Benchmark for Mn7Sb10O18Br8 (P-1)

Volume: calculated: r2SCAN+U+rVV10 19.34 Å³/atom | measured: 19.50 Å³/atom (293 K, diffraction)